DFT results

LAK gives CrF2 (P21/c) (+1.5% uniaxial strain along [100]) a net magnetic moment of 1.3 μB/atom.

DFT (LDA) predicts that monoclinic VPtTe₄ (P2/m, #10) (+1.5% uniaxial deformation along [001]) has a density of states within about 0.2 eV of the Fermi level of 0.642 states/eV per atom, a spin polarisation near the Fermi level of 52.07 % and a largest spin moment on one atom of 1.613 μB.

PET-MAD-S 1.6+D3(BJ) (machine-learned potential) predicts that monoclinic Hf₃ZrS₆Se₂ (Pm, #6) ((001) in-plane biaxial strain of +4.5%) has a volume of 25 Å³/atom.

PBE+U predicts that hexagonal GdAg₂Zn₉ (P6₃/mmc, #194) has a formation energy of -0.1 eV/atom.

DFT (LDA) gives α-Zr (P63/mmc) (at 4 GPa) a volume of 21 Å³/atom. Experiment gives Zr (P63/mmc) at ambient pressure a volume of 23.28 Å³/atom (diffraction).

SevenNet-0 (machine-learned potential) gives rhombohedral La₃AlO₆ (R3̄, #148) a bulk modulus of 118 GPa.

HSE06@PBE predicts that trigonal Zn₈S₇Se (P3m1, #156) (P = 10 GPa) has a calculated band gap of 3.2 eV.

DFT-r2SCAN predicts that orthorhombic Cd₃Mg₄O₇ (Imm2, #44) has a mean electron effective mass of 0.28 m_e.

PBE0@PBE gives alpha-cesium chloride ((111) in-plane biaxial strain of -0.5%) a calculated smallest direct gap of 7.414 eV. In experiments on unstrained CsCl (CsCl type, Pm-3m), the band gap is 8.3 eV (mostly low-temperature values).

SevenNet-0 (machine-learned potential) predicts that trigonal PdCo (P3̄m1, #164) ((0001) in-plane biaxial strain of -1%) (remark: not the ground state) has a volume of 13 Å³/atom.

vdW-DF-cx predicts that Na2ReMoO6 (R-3) has a density of states within about 0.2 eV of the Fermi level of 0.269 states/eV per atom.

PW91 predicts that orthorhombic MgPb₂Se₂Te (Imm2, #44) ((010) in-plane biaxial strain of +1.5%) has an energy relative to the unstrained cell of 5.354 meV/atom and a mean in-plane stress, positive in tension of 1.805 GPa.

PET-MAD-S 1.6 (machine-learned potential) gives cubic calcium titanate a longitudinal speed of sound in a polycrystal of 9.264 km/s, a transverse speed of sound in a polycrystal of 5.357 km/s and an elastic Debye temperature of 786.2 K. Experimentally, CaTiO3 (perovskite, Pnma) has a longitudinal speed of sound of 8.84 km/s (isotropic aggregate), a transverse speed of sound of 5.07 km/s (isotropic aggregate value) and a Debye temperature of 750 K (from elastic constants, from room-temperature mean sound velocity).

MS2 predicts that orthorhombic SnGeO₄ (Cmmm, #65) (+1.5% [100]/[001] shear strain) has a calculated band gap of 1.3 eV.

optB88-vdW predicts that trigonal HfSSe (P3m1, #156) has a lowest optical phonon at the zone centre (negative if imaginary) of 105.9 cm⁻¹.

DFT-r2SCAN gives orthorhombic WMoGeSi₃ (Amm2, #38) a volume of 14 Å³/atom.

SevenNet-0 (machine-learned potential) predicts that orthorhombic PtNi₃Ge₄ (Pmc2₁, #26) (remark: without LO-TO splitting) has a highest zone-center phonon frequency of 239 cm-1.

PBE+D3(BJ) gives orthorhombic Al₃B₃N₄Sb₂ (Amm2, #38) a formation energy of -0.1 eV/atom.

SevenNet-l3i5 (machine-learned potential) predicts that trigonal YLu₂F₉ (P3̄m1, #164) has a volume of 14 Å³/atom.

DFT-PBEsol predicts that tetragonal bismuth dioxide (BiO₂) (P4₂/mnm, #136) has a density of states within about 0.2 eV of the Fermi level of 0.376 states/eV per atom.

DFT-PBEsol predicts that orthorhombic NbCoCu (Imma, #74) (+1.2% uniaxial deformation along [001]) has a longest distance from Cu to its first shell of neighbours of 2.393 Å and a mean transverse strain of -0.426 %.

MACE-MPA-0 (machine-learned potential) predicts that Zr3SnO8 (Pm-3m) has a formation energy of -3.0 eV/atom.

SevenNet-0 (machine-learned potential) predicts that orthorhombic Hf₃CoNiSi₃ (Amm2, #38) ((001) in-plane biaxial strain of -1.6%) has a volume of 15 Å³/atom.

GW (G0W0@PBE) gives trigonal InAlN₂ (P3m1, #156) (P = 5 GPa) a calculated band gap of 2.0 eV. When Al0.5In0.5N (alloy, wurtzite, P63mc) is measured, the optical gap is 2.56 eV (film, sputtered on sapphire, degenerate n-type 10^20-10^21 cm-3, Burstein-Moss shifted).

PET-OMat-S (machine-learned potential) predicts that MgZn3O4 (Cm) (P3m1 order) has an energy relative to the Pm order with 38% unlike pairs of 1.499 meV/atom.

DFT-PBE gives rhombohedral Pb₅Zr₃Sn₂O₁₅ (R3m, #160) a volume of 15 Å³/atom.

DFT-r2SCAN gives tetragonal Al₄PSbAs₂ (I4̄, #82) ((110) in-plane biaxial strain of +1.6%) a hole mass (harmonic mean over directions) of 0.267 m_e, an energy relative to the unstrained cell of 5.805 meV/atom and a mean in-plane stress, positive in tension of 2.411 GPa.

PBE+D3(BJ) gives monoclinic Tl₃Ga₃Se₅Te (Cm, #8) a density of 6.541 g/cm³, a mean distance to the nearest neighbour of 2.531 Å, a lattice constant a of 20.05 Å, a lattice constant b of 3.992 Å, a lattice constant c of 9.423 Å and a β of the conventional cell of 115.1 °.

PET-OMat-S (machine-learned potential) predicts that Na5LiTe6 (P-62m) has a lowest optical phonon at the zone centre (negative if imaginary) of 11.48 cm⁻¹.

GFN1-xTB (tight binding) gives trigonal Ga₂Al₄NP₅ (P3m1, #156) (remark: without LO-TO splitting) a highest zone-center phonon frequency of 526 cm-1.

optB88-vdW predicts that orthorhombic Ti₃Mn₃InSb (Amm2, #38) ((001) in-plane biaxial strain of +2.4%) (remark: doubtful) has a net magnetic moment of 0.6 μB/atom.

DFT (LDA) predicts that tetragonal CoNi₂Sn₆ (I4/mmm, #139) ((001) in-plane biaxial strain of -2.4%) has a density of states within about 0.2 eV of the Fermi level of 0.364 states/eV per atom, an energy relative to the unstrained cell of 14.02 meV/atom and a mean in-plane stress, positive in tension of -5.114 GPa.